Calculated properties

According to GGA-PBEsol, Rh3Si in I4/mcm has a cell volume per atom of 13.2 A^3/atom.
According to PET-OMat-S (machine-learned potential), CrNiIrPt in Pmmm has a cell volume per atom of 13.4 A^3/atom.
At the GGA-PBEsol level, Sc<sub>3</sub>P<sub>2</sub>Se in Immm shows a cell volume per atom of 18.6 A^3/atom.
At the HSE level, LiGa<sub>3</sub>As<sub>2</sub>Te<sub>2</sub> in P-4m2 shows a cell volume per atom of 26.0 A^3/atom.
According to OFR2, TiCuAl<sub>2</sub> in P4/mmm has a cell volume per atom of 14.3 A^3/atom.
According to TM, CsNaSe in P4/nmm has a cell volume per atom of 32.8 A^3/atom. When it is measured, the volume is 33.56 Å³/atom (diffraction).
According to GFN1-xTB (tight binding), In<sub>2</sub>Al<sub>5</sub>P<sub>3</sub>As<sub>4</sub> in R3m (-3% uniaxial strain along [0001]) has a cell volume per atom of 22.5 A^3/atom.
According to DFT-LDA, Li<sub>3</sub>Rh<sub>6</sub>SiGe<sub>2</sub> in Immm has a cell volume per atom of 12.0 A^3/atom.
At the r2SCAN+D3(BJ) level, Y<sub>3</sub>PS<sub>2</sub> in P-3m1 shows a cell volume per atom of 21.4 A^3/atom.
At the AM05 level, Zr2InC in R3m shows a cell volume per atom of 17.9 A^3/atom.
According to DFT-LDA, Cd<sub>3</sub>In<sub>2</sub>GaP<sub>3</sub>Se<sub>3</sub> in Cm (at 2 GPa) has a cell volume per atom of 24.4 A^3/atom.
At the r²SCAN level, Mg<sub>2</sub>CdHg<sub>4</sub>S<sub>7</sub> in R3m (+1.5% biaxial strain in the (0001) plane) shows a cell volume per atom of 25.4 A^3/atom.
At the MACE-MPA-0 (machine-learned potential) level, MnAu<sub>2</sub>Ga in Fm-3m (+2.4% uniaxial strain along [110]) shows a cell volume per atom of 16.8 A^3/atom.
At the r²SCAN level, Hf<sub>4</sub>Mo in I4/m shows a cell volume per atom of 20.8 A^3/atom.
According to SCAN+rVV10, AuCd4 in I4/mmm has a cell volume per atom of 19.8 A^3/atom.
According to DFT-LDA, GaBrI2 in Cm has a cell volume per atom of 34.2 A^3/atom.
At the GGA-PBEsol level, BeZnPb2P2As2 in P1 shows a cell volume per atom of 23.2 A^3/atom.
At the GGA-PBEsol level, Hf<sub>3</sub>TaBi<sub>2</sub>P<sub>2</sub> in P3m1 shows a cell volume per atom of 20.3 A^3/atom.
At the SCAN level, LiCuS in P6<sub>3</sub>/mmc shows a cell volume per atom of 14.7 A^3/atom.
According to MACE-MPA-0 (machine-learned potential), nickel carbodiimide in R-3m (-4.5% biaxial strain in the (0001) plane) has a cell volume per atom of 9.0 A^3/atom. As measured, unstrained NiCN2 (P63/mmc) has a volume of 9.98 Å³/atom (293 K, diffraction).
According to mBEEF, Rb<sub>2</sub>Li<sub>2</sub>PtO<sub>4</sub> in C2/m (remark: doubtful: the cell isn't fully relaxed) has a cell volume per atom of 13.2 A^3/atom.
According to r²SCAN, W<sub>2</sub>SeO<sub>5</sub> in I4/mmm has a cell volume per atom of 15.6 A^3/atom.
At the GGA-PBEsol level, CsGaS<sub>2</sub> in C2 shows a cell volume per atom of 34.1 A^3/atom. As measured, CsGaS2 (C2/c) has a volume of 30.83 Å³/atom (diffraction).
According to WC, ordered Zr<sub>0.25</sub>Ti<sub>0.75</sub>Si in Pm has a cell volume per atom of 15.4 A^3/atom.